Computed values

With MS2, we obtain for Nb2SiSb3 (P-4m2, #115) an average volume per atom of 19.9 Å³/atom. With rev-vdW-DF2, we obtain for beta-GaSe (P63/mmc) (at 2 GPa) a theoretical min. direct gap of 0.752 eV. When GaSe (P63/mmc) at ambient pressure is measured, the smallest direct gap is 1.97 eV (powder, diffuse reflectance). With HSE06 hybrid DFT, we obtain for La5Nb2O12 (C2/m, #12) (remark: doubtful: a missing or small moment may come from starting with too little spin, or none) a DOS within ~0.4 eV of EF of 0.084 states/eV per atom. Calculations on InAlP2 (R3m) (+1% biaxial strain in the (11-20) plane) with GGA-PBEsol yield a lowest zone-center optical phonon frequency (negative if imaginary) of 47.15 1/cm.